When BrF₃Pb₂ (P3̄m1) is calculated with r2SCAN+rVV10, the formation energy is -2.21 eV/atom.
When PbMgI4 (C2/m) is calculated with HSE06+D3, the calculated band gap is 3.13 eV.
We ran r2SCAN+rVV10 on Ce2BCN (Cmcm) and found that its density is 7.29 g/cm³, its energy above competing phases is 22 meV/atom, its cohesive energy is 6.50 eV/atom and its states at Fermi level is 0.71 per eV per atom.
In the lab, BaSiO3 (P212121) shows a formation enthalpy of -388.7 kcal/mol, or -3.371 eV/atom (298 K). When barium metasilicate (P2₁2₁2₁) is calculated with r²SCAN, the formation energy is -3.23 eV/atom.
When Mo2O5Cl2 (P-1) is calculated with r2SCAN+D4, the volume is 17.2 Å³/atom.
Experiment gives SrGa2O4 (P21/c) a volume of 14.42 Å³/atom (diffraction). We ran r²SCAN on strontium gallate (P6₃22) and found that its volume is 15.0 Å³/atom.
When a cubic trirubidium antimonide(331) slab is calculated with r2SCAN+rVV10 (remark: perhaps lowered by a distortion), the surface energy is 0.30 J/m2.
When BaRhGa (P4/nmm) is calculated with r²SCAN, the density is 6.27 g/cm³, the energy above competing phases is -23 meV/atom, the cohesive energy is 4.09 eV/atom and the states at Fermi level is 0.17 per eV per atom.
We ran PBE on the (111) surface of WCo3 (Pm-3m) and found that its surface energy is 2.67 J/m2.
When Ir₃Zn (Pmmn) is calculated with r²SCAN, the net magnetic moment is 0.00 μB/atom.
When Ba2ZnCl6 (P21) is calculated with a hybrid's calculation of manganese's light (HSE06 ΔSCF on r2SCAN+U's structure, scaled to measurement), the energy of Mn²⁺'s emission is 1.86 eV.
When Ga₂NpSi (P4/mmm) is calculated with r²SCAN, the net magnetic moment is 0.00 μB/atom.
When AgCa₃Ni₈ (Cm) is calculated with r²SCAN, the largest atomic moment is 0.49 μB, the magnetisation is 0.17 T, the size of the spin polarisation at Fermi level is 45 % and the lead of parallel spins over the best other order is 18 meV per magnetic atom.
When AsMgSTa (P6₃mc) (spin polarisation off) is calculated with r²SCAN, the density is 7.43 g/cm³ and the cohesive energy is 4.74 eV/atom.
We ran r2SCAN on BAs, doped with 10^20.05 cm⁻³ Be, grown at 900 °C with anion share 0.5 and found that its log10 of the holes per cm³ is 20.05, its acceptor level is 0.0464 eV, its log10 of the solubility per cm³ is 19.52 and its supersaturation is 0.265 eV.
We ran r²SCAN on AlB₆TiW (R3m) and found that its net magnetic moment is 0.00 μB/atom.